Q: What does PBE0 give for Au2ZnGeS4 (space group I-42m)?
A: The computed smallest direct gap is 1.278 eV.

Q: What does r²SCAN give for WGeSi (space group C2/m) (under biaxial strain of +1.2% in the (010) plane)?
A: The lattice parameter a is 12.81 angstrom, the cell length b is 3.251 angstrom, the c is 8.736 angstrom, the ρ is 10.86 g/cc, the mean nearest-neighbour distance is 2.627 angstrom and the minimum first-shell distance around Ge is 2.640 angstrom.

Q: What does r²SCAN give for Hf3Si3N8 (space group Imm2) (at 8 GPa)?
A: The volume is 11 Å³/atom.

Task: estimate the PET-MAD-S 1.6 (machine-learned potential) result for Au4InSn (space group C2) (remark: doubtful).
Answer: ΔHf -0.1 eV atom⁻¹

Q: What does HSEsol give for calcite-type aluminium orthoborate (space group R-3c)?
A: The computed smallest direct gap is 7.848 eV.

Q: What does SevenNet-l3i5 (machine-learned potential) give for MnCoNi6 (space group P4/mmm) (-1.5% strain applied along the [001] axis)?
A: The strain-induced change in total energy is 1.053 meV per atom and the σ (uniaxial, tension positive) is -1.987 GPa.

Task: estimate the PBEsol result for PbSn (space group R-3m).
Answer: volume 28 Å³/atom

Q: What does PET-OMat-S+D3(BJ) (machine-learned potential) give for HfSnCl8 (space group P2)?
A: The ΔHf is -1.7 eV atom⁻¹.

Q: What does PET-OMAD-S (machine-learned potential) give for Li2TaNbO6 (space group R3) (+1.5% biaxial strain in the (0001) plane)?
A: The volume is 11 Å³/atom.

Task: estimate the PBEsol result for hafnium titanate (HfTiO4) (space group Pmc2_1) (under biaxial strain of -1.5% in the (100) plane).
Answer: conduction-band effective mass 1.51 m₀

Q: What does r²SCAN give for SrIn2P2 (space group P6_3/mmc)?
A: The volume is 26 Å³/atom.
When SrIn2P2 (P63/mmc) is measured, the volume is 25.86 Å³/atom (90 K, diffraction).

Q: What does MACE-MPA-0 (machine-learned potential) give for MnFe4Pt2Ni3 (space group Pm)?
A: The lowest Γ-point phonon frequency excluding acoustic modes (imaginary reported as negative) is 77.69 1/cm.

Task: estimate the PBE result for β-nickel monoaluminide (remark: without LO-TO splitting).
Answer: highest-frequency Γ mode without LO–TO splitting 291 1/cm

Task: estimate the LDA result for ditantalum pentoxide (Ta2O5) (space group C2/m) (under biaxial strain of -1.5% in the (001) plane).
Answer: volume 13 Å³/atom
In the lab, unstrained Ta2O5 (Pmmm) shows a volume of 12.73 Å³/atom (diffraction).

Task: estimate the SCAN result for TiSn3S8 (space group Cmmm) (pressurized to 1.5 GPa).
Answer: DOS within ~0.4 eV of EF 0.324 states/eV per atom

Task: estimate the PBE result for GeSi2O6 (space group C222) (+1.5% strain applied along the [010] axis) (remark: doubtful).
Answer: harmonic average of the effective mass of holes over crystal directions 2.832 m₀

Task: estimate the PET-OMat-S (machine-learned potential) result for RuNi (space group P4/mmm) (-1.5% uniaxial strain along [100]).
Answer: lowest Γ-point phonon frequency excluding acoustic modes (imaginary reported as negative) 180.2 1/cm

Task: estimate the PBEsol result for Mn2InP3 (space group P-6m2) (pressurized to 9 GPa).
Answer: volume 14 Å³/atom

Q: What does LDA give for Li2PbMgP2O8 (space group P-3) (-1.6% strain applied along the [11-20] axis)?
A: The computed smallest direct gap is 4.713 eV.

Task: estimate the WC result for CaCu5-type GdCo5 (-4.5% strain applied along the [0001] axis).
Answer: magnetic moment 2.4 Bohr magnetons per atom
In experiments on unstrained GdCo5 (CaCu5 type, P6/mmm), the saturation moment per atom is 0.267 μB (4.2 K).

Task: estimate the PBE+D3(BJ) result for Sb2Se2Te (space group R-3m) (+3% biaxial strain in (0001), no Poisson relaxation).
Answer: lowest Γ-point phonon frequency excluding acoustic modes (imaginary reported as negative) 49.15 1/cm

Q: What does PBEsol give for Ti3C2 MXene (space group P6_3/mmc) (pressurized to 2 GPa) (remark: doubtful)?
A: The DOS within ~0.2 eV of EF is 0.279 states/eV per atom.

Q: What does PBEsol give for GeSn5 (space group P3m1) (-4.5% strain applied along the [0001] axis)?
A: The volume is 32 Å³/atom.

Task: estimate the LDA result for rock-salt indium(II) telluride (pressurized to 4 GPa).
Answer: DOS within ~0.2 eV of EF 0.388 states/eV per atom